Calculated properties

We ran WC on MnAl4 in I4/m and found that its theoretical electronic band gap is 0.0 eV.
When C4H7I2NS2 in Cc is calculated with SevenNet-l3i5 (machine-learned potential), the V/N is 19 Å^3/atom. When it is measured, the volume is 15.58 Å³/atom (293 K, diffraction).
We ran SevenNet-l3i5 (machine-learned potential) on AgLa2O3H in Immm and found that its V/N is 15 Å^3/atom.
When AlScMgTe4 in I-4 (uniaxially strained by +1% along [110]) is calculated with GLLB-SC, the theoretical direct gap Eg,dir is 2.986 eV.